Simulation summary

Formula  Symmetry  Case  experiment  Method  Result
Mg2Zn3O5  Cm  +1.5% uniaxial strain along [100]  -  SevenNet-l3i5 (machine-learned potential)  ΔE vs. the undeformed cell 1.325 meV per atom; uniaxial stress (tension positive) 2.307 GPa
Ba₂AsSbS₆  Fm3̄m  -  -  LDA  average volume per atom 24 Å^3/atom
CuAl3  R-3m  -  -  PBE  average volume per atom 15 Å^3/atom
Pb2ZrSnO6  Fm-3m  at 5 GPa  -  HSE06@PBE  calculated Eg^dir 3.670 eV
GaN  P6₃/mmc  -  GaN (P63mc): volume 11.52 Å³/atom (diffraction)  PBE  average volume per atom 10 Å^3/atom
AlGaO₃  R3c  -  -  PBEsol  unit-cell parameter a 4.890 angstrom; length of lattice vector c 13.20 angstrom; volumetric mass density 5.273 g cm⁻³; average nearest-neighbor distance 1.885 angstrom; shortest center-to-vertex distance in the Ga coordination polyhedron 1.916 angstrom; longest Ga bond length in the first coordination shell 2.095 angstrom
TaMoSe₄  -  two-dimensional crystal  -  RPBE  density of states within about 0.2 eV of the Fermi energy 0.574 states/eV per atom
HfZr₂CN₂  P3m1  -2.4% uniaxial deformation along [0001]  -  PBEsol  average volume per atom 12 Å^3/atom
ZrWSe5  I4mm  -  -  PBE  unit-cell parameter a 6.869 angstrom; length of lattice vector c 12.22 angstrom; volumetric mass density 3.860 g cm⁻³; average nearest-neighbor distance 2.421 angstrom; shortest center-to-vertex distance in the Zr coordination polyhedron 2.516 angstrom; longest Zr bond length in the first coordination shell 2.579 angstrom
GaAl₃P₂As₂  Pm  biaxial ε∥ = +1%, (001) plane  -  PBE  unit-cell parameter a 5.665 angstrom; unit-cell edge length b 4.015 angstrom; length of lattice vector c 7.912 angstrom; volumetric mass density 3.345 g cm⁻³; average nearest-neighbor distance 2.414 angstrom; shortest center-to-vertex distance in the P coordination polyhedron 2.387 angstrom
GdV₆Ge₄Si₂  P6/mmm  -  -  PBE+U  calculated Eg sampled on the k-grid (possibly larger than the full-zone gap, set to 0 when less than 0.1 eV) 0.00 eV
Pb₂HfZrO₆  Fm3̄m  -  -  PBEsol  calculated band gap 2.4 eV